Computed values

When Zr2MnZn (P4/mmm) (at 7.5 GPa) is calculated with HSE06, the calculated band gap is 0.00 eV.
We ran PET-OMat-S (machine-learned potential) on tetragonal PdPtSn$_{4}$ (P4/mmm) and found that its volume is 23.5 Å³ per atom.
We ran CHGNet 0.3.0 (machine-learned potential) on rutile magnesium fluoride (P4$_{2}$/mnm) and found that its volume is 11.3 Å³ per atom. In experiments on it, the volume is 10.73 Å³/atom (diffraction).
We ran r2SCAN+D3(BJ) on rhombohedral GaSbSe$_{2}$Te (R3m) (at 2 GPa) and found that its calculated band gap is 0.00 eV.